Simulation summary

HSE predicts that Al₂In₃P₃As₂ (R3m) (at 1.5 GPa) has an a-axis length of 4.079 Å, a cell parameter along the c axis of 50.12 Å, a mass per unit volume of 4.422 g/cm3, an average nearest-neighbour interatomic distance of 2.468 Å, a minimum first-shell coordination distance d_min of In of 2.516 Å and a distance from In to its farthest first-shell neighbor of 2.606 Å.
r²SCAN gives In₂O₃ (C2/m) (remark: without LO-TO splitting) an ω_max(Γ) of 646 1/cm. In experiments on In2O3 (cubic bixbyite, Ia-3), the highest zone-centre phonon is 628 cm⁻¹ (powder, 300 K, Raman scattering).
GGA-PBEsol predicts that In₂Cu₂NiPdZr₂ (P-4m2) has a formation enthalpy of -0.45 eV per atom.
HSE predicts that BiAgBaS₃ (P2₁/m) has a frequency of the highest optical mode at Γ in the computed cell of 263.1 1/cm.
HSE gives Zn₂PtHf (F-43m) a N(E) within ~0.2 eV of EF of 0.317 states/eV per atom, a Fermi-surface average of vF of 5.052 10⁵ m/s, a G_VRH of 31.02 GPa, a VRH Young's modulus of 87.00 GPa, an elastic constant C11 of 159.7 GPa and an elastic constant C12 of 142.6 GPa.
vdW-DF3-opt1 gives Kr (P6₃/mmc) (remark: without LO-TO splitting) an ω_max(Γ) of 59 1/cm.
mTASK predicts that Sn₄SSe₂Te (R3m) has a calculated bandgap energy of 0.56 eV.
r²SCAN gives Al₃In₂P₅ (I-4m2) (remark: doubtful) a conduction-band effective mass of 0.34 m0.